When orthorhombic ZnAuGe₂ (Pmn2₁, orthorhombic) is calculated with PET-OMAD-S (machine-learned potential) (remark: doubtful: it relaxed to a cell whose proportions differ from the given one's by over 8%), the lowest zone-center optical phonon frequency (negative if imaginary) is 26.75 cm-1.
When tetragonal InBAs₂ (P-4m2, tetragonal) (+1.5% biaxial strain in the (001) plane) is calculated with PET-OMAD-S (machine-learned potential), the lowest zone-center optical phonon frequency (negative if imaginary) is 82.67 cm-1.
When Pt3Fe (Pm-3m) is measured, the ordered moment is 3.3 μB (Cu3Au type, for Fe, 0 K, saturation moment). We ran GGA-PBE on L12 Pt₃Fe (remark: not the ground state) and found that its DOS near EF (about ±0.2 eV) is 1.038 states/eV per atom, its spin polarization near EF is -33.38 % and its maximum atom-resolved spin moment is 3.328 Bohr magnetons.
Experiment gives Au (Fm-3m) a transverse speed of sound of 1.2 km/s (polycrystal, 295 K) and a Debye temperature of 165 K (compiled low-temperature limit). When face-centered cubic gold is calculated with GGA-PBE, the transverse sound velocity vt of the polycrystalline aggregate is 1.049 km s⁻¹ and the elastic-constant Debye temperature TD is 135.0 K.
We ran GGA-PBE on Ca2SSe (P-6m2) (remark: without LO-TO splitting) and found that its highest phonon wavenumber at q = 0 (without LO–TO splitting) is 220 cm-1.
Experimentally, Si0.5Ge0.5 (alloy, amorphous) has an optical gap of 1.45 eV (film, hydrogenated a-Si,Ge:H, about 50 at.% Ge, glow discharge, Tauc plot). When wurtzite SiGe (+3% biaxial strain in the (0001) plane, other dimensions held) is calculated with GFN1-xTB (tight binding), the calculated band gap is 0.45 eV.
We ran PET-OMAD-S (machine-learned potential) on BaSrTi2O6 (Amm2) (at 4 GPa) and found that its volume per atom is 11.9 Å³ per atom.
When monoclinic Sn₂Ge₃ (Cm, monoclinic) is calculated with DFT-LDA (remark: doubtful: it includes the strain energy of another functional's geometry), the enthalpy of formation is 0.04 eV atom⁻¹.
We ran DFT-LDA on SrZn2Sb2 (P-3m1) (at 2 GPa) (remark: doubtful) and found that its DOS near EF (about ±0.2 eV) is 0.047 states/eV per atom.
As measured, HfO2 (phase not stated) has a formation enthalpy of -271 kcal/mol, or -3.92 eV/atom (298 K). We ran GGA-PBE on rutile hafnium(IV) oxide (P4₂/mnm, tetragonal) (remark: doubtful: it includes the strain energy of another functional's geometry) and found that its enthalpy of formation is -3.49 eV atom⁻¹.
We ran SevenNet-l3i5 (machine-learned potential) on rhombohedral GaAlAsSb (R3m, rhombohedral) and found that its enthalpy of formation is -0.24 eV atom⁻¹.
We ran GFN1-xTB (tight binding) on trigonal Ga₅InN₆ (P3m1, trigonal) (+1% biaxial strain in the (0001) plane, other dimensions held) and found that its strain energy is 1.846 meV/atom and its direction-averaged in-plane stress σip (positive for tension) is 2.127 GPa.